Computed values

Within r2SCAN, Al_Si in Si2GeSn in #115 (1-in-16 replacement) is found to have an a-axis lattice constant of 4.084 Å, a cell parameter along the c axis of 5.824 Å, a ⟨dNN⟩ (dopant site, 4-fold coordination) of 2.547 Å and a per-atom volume change ΔV/V0 of 0.544 %.
cubic Heusler Mn3Ge was studied in r2SCAN (remark: doubtful), where its V/N equals 14.0 Å³ per atom.
Within PBEsol, O_N (next to 2 In, 2 Sc and 2 Y) in YSc2InN4 (yttrium scandium indium nitride) in #47 (1-in-16 replacement) is found to have an a-axis lattice constant of 3.268 Å, a cell length b of 4.663 Å, a cell parameter along the c axis of 6.458 Å, a ⟨dNN⟩ (dopant site, 6-fold coordination) of 2.356 Å and a per-atom volume change ΔV/V0 of -0.296 %.
Within PBE, a slab model of the (11-20) surface of CaAlSi (calcium aluminum silicide) (around 10 Å in thickness, indices relative to the ordered structure's axes, outermost Ca exchanged for Ba) is found to have an electronic DOS in a window of about ±0.2 eV centered on the Fermi energy of 0.433 states/eV per atom.
Within PBEsol, the (010) surface of WP2 in Cmc21 (16.7 Å film) is found to have a calculated band-gap energy of 0.00 eV. In the lab, bulk WP2 (Cmc21) shows a band gap of 0 eV (a metal, no gap).
Within SCAN, B4Al4P6SbAs in Imm2 (remark: doubtful: the gap is so narrow that the bands may be inverted) is found to have an orientationally averaged effective hole mass (harmonic average) of 0.291 m_0.
Within rev-vdW-DF2, FeSe (iron selenide) in #129 (remark: doubtful) is found to have a V/N of 18.1 Å³ per atom. In the lab, it shows a volume of 19.66 Å³/atom (295 K, diffraction).
intermetallic CsRb in #11 was studied in PBE, where its V/N equals 79.0 Å³ per atom.
Within PBE, a free-standing 2D crystal of Mo3SeS5 (remark: doubtful: the cell and its end members may not have kept one structure) is found to have a mixing energy relative to isostructural MoS2 and MoSe2 sheets of 0.070 meV/atom.
Within r2SCAN, Si_Al in fcc Al (1-in-27 replacement) is found to have an electronic DOS in a window of about ±0.4 eV centered on the Fermi energy of 0.397 states/eV per atom.
Within PBE+D3(BJ), a free-standing 2D crystal of Hf2S3Se in #8 (2L) is found to have a nearest-neighbor distance averaged over all atoms of 2.561 Å, a separation of the outermost nuclei along the surface normal of 8.993 Å and an average spacing between neighboring layers of 5.900 Å.
wurtzite ZnSe was studied in PBE, where its a-axis lattice constant equals 4.043 Å, its cell parameter along the c axis equals 6.640 Å, its theoretical density equals 5.100 g/cm³, its nearest-neighbor distance averaged over all atoms equals 2.479 Å and its closest atom–atom distance equals 2.479 Å. Experimentally, it has a = 4.003, c = 6.54 Å (single crystal) and a density of 5.28 g/cm³ (wurtzite).
A slab model of the (001) surface of In (thickness: approx. 13 Å) was studied in PBE, where its work function Φ equals 3.78 eV.
Sb_Sn in SnSi3Ge4 in #156 (1-in-4 replacement) was studied in LDA, where its electronic DOS in a window of about ±0.4 eV centered on the Fermi energy equals 0.123 states/eV per atom.
GaAl4P5 (gallium aluminum phosphide) in #44 was studied in PBEsol, where its orientationally averaged effective hole mass (harmonic average) equals 0.316 m_0, its GH equals 47.02 GPa, its E_Hill equals 119.4 GPa, its Poisson's ratio (Voigt–Reuss–Hill average) equals 0.270 and its Vickers hardness HV from an empirical formula equals 7.101 GPa.
Within PET-OMAD-S (machine-learned potential), PbSi3C3Sn in #6 is found to have an enthalpy of formation of 0.27 eV/atom.
The (111) surface of L12 PtNi3 in Pm-3m (8.4 Å film) was studied in PBE, where its electronic DOS in a window of about ±0.2 eV centered on the Fermi energy equals 1.666 states/eV per atom, its spin polarization around the Fermi energy equals -76.14 % and its largest single-site spin moment (m_max) equals 0.812 μB.
Within PBEsol, a (010) film of CdAs (about 8 Å thick, with Sb for the outermost As) is found to have a calculated band-gap energy of 0.47 eV.
Within PBEsol, the (010) surface of GeSiO4 in P21/c (4.3 Å film) is found to have a nearest-neighbor distance averaged over all atoms of 1.743 Å, a height difference between the highest and lowest nuclei in the film of 4.017 Å and a closest atom–atom distance of 1.705 Å.
Within LDA, In5AlGa2Te8 (indium aluminum gallium telluride) in #5 (remark: doubtful: it includes the strain energy of another functional's geometry) is found to have an In5Ga3Te8–In5Al3Te8 mixing energy (C2 endmembers as reference) of 25.45 meV/atom.
Within revPBE, the fluorite-type NiSi2(1 1 0) surface (t_film = 7.7 Å) is found to have a calculated band-gap energy of 0.00 eV.
Within LDA, In3AlGa2N6 (indium aluminum gallium nitride) in #157 is found to have an enthalpy of formation of -0.57 eV/atom.
Within PBEsol, the GeSi4C(0 1 0) surface in #44 (t_film = 7.2 Å) is found to have a γ_surf of 1.15 J m⁻².
Within r2SCAN, V_C (q = 0) in Nb2C (niobium carbide) in #164 (-1% biaxial strain in the (0001) plane, 27-atom supercell) is found to have an electronic DOS in a window of about ±0.4 eV centered on the Fermi energy of 0.550 states/eV per atom.
Al2InGa2P3As2 in Cm was studied in HSE06@PBE, where its calculated band-gap energy equals 1.83 eV.
Within PBEsol, MoGeSi in #107 is found to have an electronic DOS in a window of about ±0.2 eV centered on the Fermi energy of 0.126 states/eV per atom, a GH of 161.3 GPa, an E_Hill of 380.8 GPa, a c11 of 364.1 GPa, a c12 of 125.3 GPa and a c13 of 95.55 GPa.
A (10-10) film of Zr (about 11 Å thick, with Ta for the outermost Zr) was studied in LDA, where its calculated band-gap energy equals 0.00 eV.
Within PBEsol, the intermetallic CaAg(0 0 1) surface in #63 (t_film = 4.6 Å) is found to have a calculated band-gap energy of 0.00 eV.
Within PBE, CdZrSb2 (cadmium zirconium antimonide) in #156 is found to have an a-axis lattice constant of 4.737 Å and a cell parameter along the c axis of 6.268 Å.
As_In (q = 0) (next to 4 N) in In3N2As in #186 (vs. pure elements, 36 atoms/cell) was studied in PET-MAD-S 1.6 (machine-learned potential), where its E_f equals 2.49 eV.
Within PET-MAD-S 1.6 (machine-learned potential), intermetallic LaPt2Zn in #194 is found to have an enthalpy of formation of -1.00 eV/atom.
Within SevenNet-l3i5 (machine-learned potential), Rb3NaO12 (rubidium sodium oxide) in #121 is found to have a bulk elastic modulus of 15 GPa.